## orthorhombic tridymite (silicon(IV) oxide) in C2221, orthorhombic, under biaxial strain of +1.2% in the (001) plane
DFT-PBE results
lowest Γ-point phonon frequency excluding acoustic modes (imaginary reported as negative): 44.73 cm^-1
mean high-frequency relative permittivity: 2.164
long-wavelength refractive index n_∞ averaged over polarisation directions: 1.471
observed: unstrained SiO2 (amorphous, fused silica): refractive index 1.45 (visible); unstrained SiO2 (phase not stated): electronic permittivity 2.3 (square of refractive index)

## rock-salt silver monochloride in Fm-3m, cubic
DFT-r2SCAN results
theoretical direct band gap: 3.530 eV
observed: smallest direct gap 5.1 eV (roughly, at an unstated temperature, from the absorption edge)

## KSbSe2 in P2/c, monoclinic
DFT-r2SCAN results
remark: doubtful: it includes the strain energy of another functional's geometry
ΔE_f: -0.81 eV per atom

## MnFe2Ni9 in P-3m1, trigonal, under biaxial strain of +3% in the (0001) plane
DFT-PBE results
magnetic moment per atom: 1.24 μ_B/atom

## SbTiNbO6 in P-1, triclinic, under biaxial strain of +0.5% in the (001) plane
DFT-r2SCAN results
harmonic mean of the directional hole effective masses: 1.074 m_e
energy relative to the unstrained structure: 0.305 meV/atom
average in-plane stress (tensile positive): 1.117 GPa

## rhombohedral perovskite caesium germanium iodide, under biaxial strain of +1% in the (11-20) plane
optB86b-vdW results
electron band mass: 0.23 m_e

## Ga3PAs2 in I-4m2
DFT-PBE results
harmonic mean of the directional hole effective masses: 0.099 m_e
G_H: 43.95 GPa
Hill Young's modulus E_H: 107.8 GPa
elastic modulus C11: 131.7 GPa
elastic modulus C12: 20.66 GPa

## InFe2GaO6 in P-3m1, +1.5% biaxial strain in the (10-10) plane, other dimensions held
MACE-MPA-0 (machine-learned potential) results
energy relative to the unstrained structure: 4.849 meV/atom
average in-plane stress (tensile positive): 4.282 GPa

## Cd7S2Se5 in Immm, orthorhombic, Immm atomic arrangement with 29% mixed pairs
RPBE results
relative energy taking the Immm atomic ordering with 48% unlike-species pairs as zero: -0.123 meV/atom

## In2AlP2As in P3m1, trigonal
GFN1-xTB (tight binding) results
lowest Γ-point phonon frequency excluding acoustic modes (imaginary reported as negative): 24.32 cm^-1

## Ti3CrMo2N6 in P-6, hexagonal, under biaxial strain of -0.75% in the (0001) plane
RPBE results
magnetic moment per atom: 0.04 μ_B/atom

## MgFeO3 in R-3
DFT-PBE results
N(E) within ~0.2 eV of E_F: 0.594 states/eV per atom
spin polarization near the Fermi level: -100 %
largest atomic spin magnetic moment: 1.701 Bohr magnetons

## barium indium tantalate (Ba2InTaO6) in P4/mmm, tetragonal
MACE-MPA-0 (machine-learned potential) results
remark: without LO-TO splitting
highest Γ-point phonon frequency: 729 cm^-1

## Ge4SSe3 in Pmc21, -3% uniaxial strain along [100]
DFT (LDA) results
remark: doubtful
harmonic mean of the directional hole effective masses: 0.376 m_e

## Zr5C2N3 in R-3m, rhombohedral
SevenNet-l3i5 (machine-learned potential) results
atomic volume: 12.6 Å³ per atom

## W6RuPt in P4/mmm, tetragonal
DFT-PBE results
N(E) within ~0.2 eV of E_F: 0.915 states/eV per atom